First-principles data

r2SCAN+rVV10 gives RbNbO2S in P4mm a calculated energy band gap of 2.0 eV.
r2SCAN0 gives RaBa₂Cl₆ in P-62m, #189 a calculated energy band gap of 6.9 eV.
r²SCAN predicts that LaIr₂B₂ in P4/nmm, #129 has a calculated energy band gap of 0.0 eV.
HSE06 gives KNaTiF₆ in P4/nmm, #129 a calculated energy band gap of 7.1 eV.
r2SCAN+rVV10 predicts that Li2Ge(CN2)2 in P-3m1 has a calculated energy band gap of 2.0 eV.
In experiments on SrSb2O6 (P-31m), the band gap is 5.0 eV (powder, optical). evGW0 gives PbSb2O6-type SrSb2O6 in P-31m a calculated energy band gap of 5.8 eV.
HSE06 gives defect chalcopyrite CdAl₂Te₄ a calculated energy band gap of 2.6 eV.
r²SCAN gives TaNi₆In in P4/mmm, #123 a calculated energy band gap of 0.0 eV.